PBEsol gives AgAl2Ni3Ti6 (I4mm, tetragonal) an atomic volume of 14.5 Å³ per atom.

PBEsol predicts that CuAg3Si2Se6 (P1) has an atomic volume of 23.1 Å³ per atom.

PBEsol gives reidite (ZrSiO4) (I41/a) an atomic volume of 9.8 Å³ per atom. In experiments on it, the volume is 9.81 Å³/atom (diffraction).

PBEsol gives BiLa6O6Sb (Cm, monoclinic) an atomic volume of 21.7 Å³ per atom.

HSE06 gives GeMg2Se4 (I-42m, tetragonal) an atomic volume of 27.8 Å³ per atom.

rVV10 gives PdSnS4 (P2/m) (remark: doubtful: it relaxed to a cell whose proportions differ from the given one's by over 8%) an atomic volume of 20.9 Å³ per atom.

r2SCAN gives CuHg2BSe2S2 (P1) an atomic volume of 20.8 Å³ per atom.

r2SCAN predicts that C4Hf7Si2Zr (Cm, monoclinic) has an atomic volume of 15.5 Å³ per atom.

PET-OMat-S (machine-learned potential) gives AlCo4Cu4Ga2InTi4 (I-42m, tetragonal) an atomic volume of 13.4 Å³ per atom.

PET-OMat-S (machine-learned potential) gives CoMn5Ni4 (P4/m, tetragonal) an atomic volume of 12.2 Å³ per atom.

r2SCAN gives Pb2CdS3 (Immm) an atomic volume of 24.5 Å³ per atom.

PET-OMat-S (machine-learned potential) predicts that Ge2LuSc (Pm, monoclinic) has an atomic volume of 20.4 Å³ per atom.